DFT results

Compound	Symmetry	System	Functional	Remark	Result	expt.
hexagonal B3 In1 N4	P-6m2	-	DFT (LDA)	doubtful: it includes the strain energy of another functional's geometry	formation energy 0.61 eV per atom	-
Hf1 S1 Se1	-	2D sheet, strained +2.4% along both in-plane axes	PW91	-	energy relative to the unstrained structure 11.81 meV per atom; mean in-plane 2D stress (positive = tensile) 1.949 N/m	-
tetragonal Hf1 O9 Sr3 Zr2	P4/mmm	-	DFT-r2SCAN	-	calculated density 6.009 g/cm^3; average nearest-neighbour interatomic distance 2.234 Å; lattice parameter a 4.135 Å; c 12.41 Å; average of the 6 shortest interatomic distances from the Zr site 2.071 Å	-
hexagonal ruthenium	P6_3/mmc	-	DFT-PBE	without LO-TO splitting	highest phonon wavenumber at q = 0 (without LO–TO splitting) 222 1/cm	-
Sc2GaAlO6	Cm	-	DFT (LDA)	-	calculated density 4.614 g/cm^3; average nearest-neighbour interatomic distance 1.897 Å; lattice parameter a 11.46 Å; b 3.073 Å; c 5.790 Å; conventional unit-cell parameter β 94.24 deg	-
monoclinic Pb1 S1 Se1 Te2 Zn3	Cm	constrained to the CdZn3SeSTe2 lattice	PBE0	-	calculated band gap 1.84 eV	-
cubic Mg4 N4 Zr1	P-43m	-	DFT-PBE	without LO-TO splitting	highest phonon wavenumber at q = 0 (without LO–TO splitting) 645 1/cm	-
MgCdZnO3	P3m1	-	DFT-PBEsol	-	formation energy -1.68 eV per atom	-
tetragonal ordered Sn0.5Si0.5O2	I4_1md	-	optB88-vdW	-	orientationally averaged effective hole mass (harmonic average) 1.481 m_e	-
orthorhombic ordered In1.5Al0.5BSb3	C222	-	DFT-r2SCAN	-	calculated density 5.586 g/cm^3; average nearest-neighbour interatomic distance 2.504 Å; lattice parameter a 5.991 Å; b 17.97 Å; c 6.204 Å; average of the 4 shortest interatomic distances from the B site 2.372 Å	-
monoclinic C2 Mo3 N2 Nb1	Pm	biaxial ε∥ = -1.6%, (010) plane	LAK	-	average DOS within approximately ±0.2 eV of the Fermi level 0.278 states/eV per atom	-
monoclinic ordered In0.5Al0.5N	C2	-	HSE06@PBE	-	calculated direct gap Eg,dir 2.054 eV	In0.5Al0.5N (alloy, wurtzite, P63mc): optical gap = 2.56 eV (film, sputtered on sapphire, degenerate n-type 10^20-10^21 cm-3, Burstein-Moss shifted)
orthorhombic yttrium oxide	Pbcn	constrained to the In2O3 lattice	DFT-PBE	without LO-TO splitting	highest phonon wavenumber at q = 0 (without LO–TO splitting) 629 1/cm	unstrained Y2O3 (Ia-3): highest zone-centre phonon = 592 cm⁻¹ (powder, Raman)
Sn2SSe	Pmn21	-	rVV10	-	calculated band gap 0.69 eV	-
hexagonal ordered Ti0.5Hf0.5C	P6_3mc	-	PET-OMat-S (machine-learned potential)	-	incompressibility 155 GPa	-
rhombohedral bismuth ferrite	R3c	uniaxial strain ∥ [0001]: +2%	DFT-r2SCAN	not the ground state	mean atomic volume 12.8 A^3/atom	unstrained BiFeO3 (R3c): volume = 12.48 Å³/atom (diffraction)
orthorhombic ordered Ba0.5Ca0.5ZrO3	Cmcm	-	DFT-r2SCAN	-	calculated density 5.396 g/cm^3; average nearest-neighbour interatomic distance 2.196 Å; lattice parameter a 8.232 Å; b 8.235 Å; c 8.277 Å; average of the 4 shortest interatomic distances from the Ca site 2.446 Å	-
orthorhombic sodium tellurate	Fddd	-	DFT-PBE	-	mean atomic volume 16.2 A^3/atom	Na2TeO4 (Pbcn): volume = 13.22 Å³/atom (diffraction)
hexagonal Mg1 Te4 Y2	P-6m2	biaxial ε∥ = +2%, (0001) plane	DFT-PBE	without LO-TO splitting	highest phonon wavenumber at q = 0 (without LO–TO splitting) 249 1/cm	-
monoclinic Ge1 Pb3 Sn3	Cm	-	PET-OMAD-S (machine-learned potential)	-	shear modulus (VRH average) 13.63 GPa; VRH-averaged elastic modulus E 36.29 GPa; Poisson's ratio (Hill) 0.331; polycrystalline longitudinal elastic wave velocity vl 2.774 km s⁻¹; vt (polycrystal) 1.395 km s⁻¹; θD from the mean sound velocity 141.6 K	-
TaNbV2O10	Pm	+1% uniaxial strain along [010]	MACE-MPA-0 (machine-learned potential)	-	energy relative to the unstrained structure 0.752 meV per atom; applied uniaxial stress (σ > 0 for tension) 1.775 GPa	-
hexagonal sodium bismuthide	P6_3/mmc	-	DFT-PBEsol	-	formation energy -0.30 eV per atom	formation enthalpy = -191 kJ/mol
orthorhombic Au1 Cl1 Te2	Cmcm	0.5 GPa	DFT-PBE	-	longest Te–neighbour distance in the first coordination sphere 2.811 Å; volumetric strain -1.756 %	-
low cristobalite (silica)	-	-	PBE+D3(BJ)	-	mean atomic volume 13.8 A^3/atom	volume = 14.11 Å³/atom (10 K, diffraction)
monoclinic ordered Si0.3Ge0.7	Cm	-	PET-MAD-S 1.6 (machine-learned potential)	-	θD from the mean sound velocity 367.1 K	-
TiMoH	Cm	-	WC	-	average DOS within approximately ±0.2 eV of the Fermi level 0.731 states/eV per atom; mean Fermi velocity ⟨vF⟩ 3.545 10⁵ m/s	-
Er2TbCo13C2	P6/mmm	-	DFT-PBE	-	lattice parameter a 4.963 Å; c 10.58 Å	-
ZrSiC2	P63mc	-	DFT-PBE	-	orientationally averaged effective hole mass (harmonic average) 0.681 m_e	-
orthorhombic Fe2 Rb1 Se3	Cmcm	constrained to the CsFe2Se3 lattice	AM05	-	average DOS within approximately ±0.4 eV of the Fermi level 0.780 states/eV per atom; spin polarization near EF 19.75 %; largest on-site spin moment 2.585 μ_B	-
rhombohedral Co3 Ge1 Ni1 Si3	R3	-	MACE-MPA-0 (machine-learned potential)	without LO-TO splitting	highest phonon wavenumber at q = 0 (without LO–TO splitting) 386 1/cm	-
orthorhombic Hf1 Pd4 Si1	Pmmn	-	MACE-MPA-0 (machine-learned potential)	without LO-TO splitting	highest phonon wavenumber at q = 0 (without LO–TO splitting) 289 1/cm	-
B2 NiTi	Pm-3m	-	MACE-MPA-0 (machine-learned potential)	-	shear modulus (VRH average) 21.32 GPa; VRH-averaged elastic modulus E 60.85 GPa; elastic tensor component C11 146.7 GPa; elastic tensor component C12 134.7 GPa; elastic tensor component C44 46.24 GPa; Poisson's ratio (Hill) 0.427	Young's modulus = 83 GPa (austenite, approximate), C11 = 180 GPa (B2), C12 = 150 GPa (B2), C44 = 40 GPa (B2), Poisson's ratio = 0.33 (austenite, typical value for wire); NiTi (phase not stated): shear modulus = 27 GPa (parent (austenite) phase)